First-principles data

L12 YPt3 in Pm-3m / PW91 / bulk modulus K 170 GPa
InLu3O6 in Pm / SevenNet-0 (machine-learned potential) / bulk modulus K 145 GPa
Zr₂Ti₃ in R3̄m / EAM (force field) / bulk modulus K 106 GPa
MgCu2-type LuAl₂ / PBEsol+D3(BJ) / bulk modulus K 96 GPa
LiGa₃ in Pm3̄m, cell parameters taken from LuGa₃ / r2SCAN meta-GGA / bulk modulus K 32 GPa
SbScSe₂Te in R3m / SevenNet-0+D3(BJ) (machine-learned potential) (remark: doubtful: it relaxed to a cell whose proportions differ from the given one's by over 8%) / bulk modulus K 41 GPa
delta′-NbN in P63/mmc / DFT (PBE) / bulk modulus K 316 GPa; vs measured: NbN (hexagonal epsilon-NbN, P63/mmc): bulk modulus 360 GPa (powder, synchrotron XRD in diamond-anvil cell)
rhombohedral sodium niobium oxide in R3c / r2SCAN meta-GGA / bulk modulus K 119 GPa; vs measured: NaNbO3 (Pbcm): bulk modulus 157.5 GPa (298 K)
palladium (Pd) / DFT (PBEsol) / bulk modulus K 206 GPa; vs measured: bulk modulus 180.8 GPa (298 K, isothermal)
In₃Ga₅N₈ in Pm / MACE-MPA-0 (machine-learned potential) / bulk modulus K 127 GPa
PtPdNi2Ge4 in Pm / PET-OMat-S (machine-learned potential) / bulk modulus K 129 GPa
cubic perovskite strontium stannate / MACE-MPA-0 (machine-learned potential) / bulk modulus K 140 GPa